Q: What does HSEsol give for orthorhombic RbTlCl₂F₂ (space group No. 63)?
A: The E_form is -1.79 eV/atom.

Q: What does DFT-r2SCAN give for tetragonal Ti₂TcSn (space group No. 123)?
A: The E_form is -0.41 eV/atom.

Q: What does DFT-PBE give for monoclinic H₅B₇O₈ (space group No. 5)?
A: The crystallographic density D_x is 0.81 g/cm³ and the cohesive energy is 5.57 eV/atom.

Q: What does DFT-r2SCAN give for GdCuGe (space group P63/mmc)?
A: The crystallographic density D_x is 8.30 g/cm³, the ΔE vs. competing phases is -63 meV per atom, the cohesive energy is 4.65 eV/atom and the N(E_F) is 0.22 per eV per atom.

Q: What does r2SCANh give for trigonal BiHfSbO₆ (space group No. 149)?
A: The computed minimum direct band gap is 3.71 eV, the crystallographic density D_x is 8.13 g/cm³ and the ΔE vs. competing phases is 87 meV per atom.

Q: What does PBEsol+DMFT at 600 K, paramagnetic give for orthorhombic CaMoO₃ (space group No. 74) (double counting: following, kelvin: 600)?
A: The energy gap from paramagnetic DMFT is 0.0 eV, the m*/m_DFT from DMFT is 2.0, the Sommerfeld coefficient γ per formula unit from DMFT is 14.0 mJ/(mol K²), the DMFT long-time local moment along one axis in the paramagnetic state, maximum over sites is 0.9 μ_B and the maximum root-mean-square z component of the instantaneous local moment in DMFT is 1.89 μ_B.

Q: What does DFT-r2SCAN give for orthorhombic LuFe₄Si₂ (space group No. 65)?
A: The E_form is -0.29 eV/atom.

Task: estimate the DFT-r2SCAN result for trigonal LuMg₂AlSe₅ (space group No. 164).
Answer: E_form -1.48 eV/atom

Task: estimate the r2SCAN+rVV10 result for monoclinic Sn₂OF₅ (space group No. 12).
Answer: mean atomic volume 14.0 A^3/atom
In experiments on Sn2OF5 (C2/m), the volume is 14.19 Å³/atom (293 K, diffraction).

Q: What does DFT-r2SCAN give for tetragonal Mn₆FeAlSi₂ (space group No. 87)?
A: The mean atomic volume is 12.2 A^3/atom.

Q: What does r2SCAN+rVV10 give for orthorhombic NbNI (space group No. 59)?
A: The crystallographic density D_x is 5.88 g/cm³, the cohesive energy is 5.29 eV/atom and the N(E_F) is 0.259 per eV per atom.

Q: What does r2SCAN+U give for orthorhombic sodium manganese trifluoride (space group No. 63)?
A: The crystallographic density D_x is 3.65 g/cm³ and the ΔE vs. competing phases is 19 meV per atom.
As measured, NaMnF3 (Pnma) has a density of 3.48 g/cm³.

Q: What does DFT-PBE give for monoclinic LuHfTaO₆ (space group No. 15)?
A: The mean atomic volume is 12.6 A^3/atom.

Task: estimate the DFT-PBE result for trigonal ZrGe₂O₆ (space group No. 162).
Answer: E_form -2.18 eV/atom

Task: estimate the r2SCAN+U result for monoclinic LiCuFeF₆ (space group No. 5).
Answer: site magnetic moment (max.) 4.05 μ_B, saturation magnetisation μ_0M_s 0.49 T and magnetic energy difference ΔE = E_other − E_FM (lowest-energy other order) -33 meV per magnetic atom

Q: What does DFT-PBE give for orthorhombic LuAl₂B₆ (space group No. 71)?
A: The mean atomic volume is 9.7 A^3/atom.